| Compound | Space group | System | measured | Functional | Average volume per atom [Å³ per atom] |
|---|---|---|---|---|---|
| lonsdaleite (C) | P6_3/mmc | - | volume = 5.66 Å³/atom (diffraction) | CHGNet 0.3.0 (machine-learned potential) | 5.7 |
| LiCd2GaS4 | I-4 | - | - | r²SCAN | 22.5 |
| K2LiF6 | P-62m | - | - | SevenNet-0 (machine-learned potential) | 14.6 |
| Mg2Si | Pnma | -1.6% uniaxial strain along [001] | unstrained Mg2Si (Fm-3m): volume = 21.34 Å³/atom (diffraction) | BEEF-vdW | 19.5 |